Compound  Space group  Method  Result  measured
CsCl-type LaAg  -  vdW-DF3-opt2  unit cell dimension a 3.781 Å  a = 3.78 Å (CsCl type, 298 K)
marcasite-type RuP2  Pnnm  HSE06 hybrid DFT  unit cell dimension a 5.092 Å; lattice constant b 5.878 Å; length of lattice vector c 2.860 Å  a = 5.117, b = 5.891, c = 2.871 Å (diffraction, on the paper's own axes)
Sc3CrO6  R-3  revPBE+D3  unit cell dimension a 8.775 Å; length of lattice vector c 10.192 Å  a = 8.82, c = 10.22 Å
β-sodium disulfide  -  revPBE+D3  unit cell dimension a 4.414 Å; length of lattice vector c 9.861 Å  a = 4.494, c = 10.228 Å (β, Li2O2 type, X-ray diffraction)
CuHg(SeO3)2  P21/c  r²SCAN+D4  unit cell dimension a 7.544 Å; lattice constant b 10.352 Å; length of lattice vector c 7.440 Å; beta 94.50 °  -
erbium monosilicide  Cmcm  BLYP  unit cell dimension a 4.292 Å; lattice constant b 10.559 Å; length of lattice vector c 3.857 Å  a = 4.19, b = 10.35, c = 3.78 Å (diffraction, on the paper's own axes)
alpha-niobium dioxide  I41/a  B3LYP  unit cell dimension a 13.829 Å; length of lattice vector c 6.003 Å  a = 13.7, c = 5.987 Å (low-temperature tetragonal, 298 K)
Laves phase CsBi2  -  vdW-DF-cx  unit cell dimension a 9.621 Å  a = 9.746 Å (C15)